DFT results

AgO₄I in I4̄2m, -2% (001) biaxial strain | PBE+D3(BJ) | volume: 15.9 Å³ per atom; vs experiment: unstrained AgO4I (I41/a): volume 14.51 Å³/atom (diffraction)
Pb5Sn2S5Se2 in R3m, +1.5% biaxial strain in the (10-10) plane | PET-OMAD-S (machine-learned potential) | energy relative to the unstrained cell: 2.385 meV/atom | mean in-plane stress, positive in tension: 0.987 GPa
PdNi3 in P4/mmm, -1.2% uniaxial strain along [110] | DFT (PBE) | magnetic moment: 0.57 μB per atom; vs experiment: unstrained Ni0.75Pd0.25 (alloy, Fm-3m): saturation moment per atom 0.59 μB
Ge2Si in I4/mmm | r2SCAN meta-GGA | density of states within about 0.2 eV of the Fermi level: 0.389 states/eV per atom | mean Fermi velocity: 11.67 10⁵ m/s | energy relative to the Pm structure: 604.7 meV/atom